First-principles data

MACE-MPA-0 (machine-learned potential) predicts that Ru2Co4NiPt [P2/m] (-3% biaxial strain in the (010) plane) has an average volume per atom of 12.1 A^3/atom. Stillinger-Weber (force field) gives zinc blende ZnSe an average volume per atom of 22.8 A^3/atom. Measurements on ZnSe (F-43m) find a volume of 22.55 Å³/atom (diffraction). GGA-PBE predicts that monoclinic Ca₄ScNbSe₈ [C2/m, no. 12] has an average volume per atom of 27.4 A^3/atom. PET-OMAD-S (machine-learned potential) predicts that orthorhombic Ag₅CuSn₂ [Pmm2, no. 25] (-1% biaxial strain in the (100) plane) has an average volume per atom of 17.3 A^3/atom. GGA-PBE predicts that rhombohedral Hf₅CN₄ [R3̄m, no. 166] has an average volume per atom of 11.8 A^3/atom. GGA-PBE predicts that orthorhombic CoRu₃Si₈ [Pmmm, no. 47] has an average volume per atom of 14.5 A^3/atom. LDA predicts that cubic GeCO₄ [F4̄3m, no. 216] has an average volume per atom of 14.6 A^3/atom. GGA-PBEsol predicts that orthorhombic GeSi₈C [Imm2, no. 44] has an average volume per atom of 18.2 A^3/atom.